Simulation summary

At the DFT-HSE06 level, Bi2 Mg7 Si2 (space group R-3m) shows a calculated electronic band gap of 0.63 eV.
At the DFT-HSE06 level, Co4 Lu1 Sb9 Sn3 (space group R3) shows a calculated Eg^dir of 0.43 eV.
At the r²SCAN+U level, Cr1 Cu3 Ga2 O6 (space group P63/mcm) shows a crystallographic density Dx of 6.04 g/cm3 and an energy relative to the most stable decomposition products of 2 meV atom⁻¹.
At the Boltzmann equation in PET-MAD, on a structure that the potential relaxed and DFT didn't level, Mg1 O3 Zn2 (space group Cmc21) (temperature: 300) shows a coherence fraction κC/κL at room temperature (MLIP, BTE) of 0.74 %, a relative contribution of four-phonon processes to the scattering of heat-carrying modes at room temperature, from the Boltzmann transport equation with a machine-learned potential of 7.0 %, a phonon mean free path at which the normalized cumulative κL reaches 0.5 (BTE with an MLFF, T = 300 K) of 129.4 nm, a phonon thermal conductivity along a at room temperature from the BTE with MLIP force constants of 23.12 W/m·K, a κL along b at room temperature (BTE, MLIP) of 25.36 W/m·K and a lattice thermal conductivity κL in the c direction at room temperature from the phonon BTE with a machine learning interatomic potential of 30.45 W/m·K.
At the AMSET without the carriers' screening of phonons (r²SCAN's bands fitted to HSE06's, with spin-orbit coupling) level, perovskite BaZrS3 shows a μn at 600 K from AMSET of 15 cm²/(V s), an n-type PF_max at 600 K calculated with AMSET of 16.6 μW/(cm K²), a Seebeck coefficient calculated with AMSET at 600 K and an electron concentration of 10¹⁹ cm⁻³ of -412 uV/K, a peak dimensionless figure of merit for electron carriers at 600 K with an assumed phonon thermal conductivity κph of 0.59, an electron mobility μe at 600 K along the second-highest-mobility axis (AMSET) of 12 cm²/(V s) and a Fröhlich scattering rate for electrons in the pristine material at 600 K of 282.5 per ps.
At the HSE06, on the structure from B3LYP, of the electrons alone, at long wavelengths level, O2 Ti1 (space group C2/m) shows a n_HSE06 of 1.979 and an optical birefringence from the HSE06 hybrid functional of 0.543. When O2 Ti1 (phase not stated) is measured, the refractive index is 2.9 (at 488 nm, 298 K). When O2 Ti1 (rutile, P42/mnm) is measured, the size of the birefringence is 0.287 (mean value).
According to Boltzmann equation in r²SCAN, Co2 Pt1 Rb2 Te6 (space group P-31m) (temperature: 300) has a r2SCAN direction-averaged lattice thermal conductivity κL at room temperature of 1.76 W/m·K, a worst-direction phonon thermal conductivity kph at room temperature (Boltzmann transport, r2SCAN) of 0.66 W/m·K, a highest-to-lowest directional ratio of lattice thermal conductivity κl at room temperature obtained by solving the BTE with r2SCAN force constants of 3.52, a r2SCAN BTE mode-averaged phonon linewidth normalized by frequency at room temperature of 1.80 % and a coherence fraction κC/(κP + κC) at room temperature from r2SCAN BTE calculations of 6.00 %.
At the DFT-r2SCAN level, Cu3 O8 Ta2 (space group P-1) shows a volume of 11.5 Å³/atom.
According to r²SCAN+rVV10, the (201) surface of Ba2HfTe2Se2 (space group Pbam) has a γ_surf of 0.45 J m-2.
According to Meep, on r²SCAN+U, rutile MnO2 (gap: own, wavelength: 365, period: 100, width: 30, height: 150) has a WGP extinction ratio at 365 nm of 29.2 dB and a pass-axis transmittance of the wire grid at 365 nm of 65 %.
At the AMSET (r²SCAN's bands fitted to HSE06's, with spin-orbit coupling) level, spinel ZnGa2O4 (temperature: 300, bands: hse06, carriers: electrons, doping: 19) shows a μn at room temperature from AMSET of 304 cm²/(V s), an electron mobility μe at room temperature along the second-highest-mobility axis (AMSET) of 304 cm²/(V s), a ratio of POP to total scattering rate for electrons in the pristine crystal at room temperature of 95 %, a Fröhlich scattering rate for electrons in the pristine material at room temperature of 19.5 per ps, a μn from AMSET at room temperature and 10¹⁹ electrons/cm³ of 161 cm²/(V s) and an electrical conductivity at an electron concentration of 10¹⁹ cm⁻³ and 300 K (AMSET) of 257 S/cm. In experiments on ZnGa2O4 (Fd-3m), the electron mobility is 100 cm²/(V s) (295 K, Hall mobility, Hall effect).
According to DFT-r2SCAN, Rh5 S8 Tl1 (space group C2/m) has a volume of 18.7 Å³/atom.